Within DFT-PBE, orthorhombic Fe3Pt2Ni3 [Pmmm] is found to have a net magnetization of 1.39 Bohr magnetons per atom.
Within PBE+U, monoclinic Cr2V4O11 [C2/m] is found to have a length of lattice vector a of 14.70 Å, a b-axis lattice constant of 3.547 Å, a c-axis lattice parameter of 10.07 Å and a lattice angle β of the conventional cell of 131.0 degrees.
When unstrained ZnGeN2 (Pna21) is measured, the band gap is 3.4 eV (photoluminescence). ZnGeN2 [P3m1] (on the lattice of ZnSiN2) was studied in DFT (LDA) (remark: doubtful: the gap is so narrow that the bands may be crossed or inverted), where its theoretical E_g^dir equals 0.047 eV.
Within DFT (LDA), rhombohedral ordered BiSbSe0.5Te2.5 [R3m] (-0.75% (0001) biaxial strain) (remark: doubtful: the gap is so narrow that the bands may be crossed or inverted) is found to have a theoretical band gap of 0.07 eV.
trigonal Ga2NP [P3m1] ((0001) biaxial strain, ε_∥ = +2%, ε_⊥ = 0) was studied in PBE+D3, where its electronic density of states near the Fermi level (within about 0.2 eV) equals 0.083 states/eV per atom.
Within r2SCAN+rVV10, monoclinic CdSn5S6 [Pm] (+0.75% (010) biaxial strain) is found to have an average electron effective mass of 0.35 m_e.
Within optB88-vdW, tetragonal RuCoInAl [P4mm] is found to have an electronic density of states near the Fermi level (within about 0.2 eV) of 0.735 states/eV per atom and a mean magnitude of the group velocity on the Fermi surface of 2.937 10⁵ m/s.
Within HSE06@PBE, rhombohedral Zn2PI [R3m] (under an applied pressure of 1.5 GPa) is found to have a theoretical E_g^dir of 1.894 eV.
Experiment gives HfGeO4 (I41/a) a volume of 10.34 Å³/atom (diffraction). Within MACE-MPA-0 (machine-learned potential), HfGeO4 [Pmn21] is found to have a volume per atom of 18.3 Å³ per atom.
monoclinic Ta2NbCrV2C4 [Pm] was studied in MACE-MPA-0 (machine-learned potential), where its bulk modulus K equals 271 GPa.
rhombohedral MgAl2ZrO6 [R32] was studied in DFT-r2SCAN, where its theoretical band gap equals 4.27 eV.
rhombohedral TiBiMn2O6 [R3] was studied in DFT-r2SCAN, where its net magnetization equals 0.10 Bohr magnetons per atom.